First-principles data

LDA run on Sr2ScTaO6 (space group P4/mmm), +5.4% shear strain between [110] and [001] finished: calculated smallest direct gap = 1.255 eV
revPBE run on ordered Ga₀.₅Al₀.₅N (space group R3m, No. 160), shear strain of +6.75% between the [112̄0] and [11̄00] directions finished: calculated smallest direct gap = 2.509 eV
HSE06@PBE run on Al₃P₂As (space group Cc, No. 9) finished: calculated smallest direct gap = 2.397 eV
r2SCAN0 run on α-Si3N4 (space group P31c), +1% biaxial strain in the (0001) plane finished: calculated smallest direct gap = 7.130 eV; vs experiment: unstrained Si3N4 (P31c): optical gap 5.6 eV (powder, diffuse reflectance edge)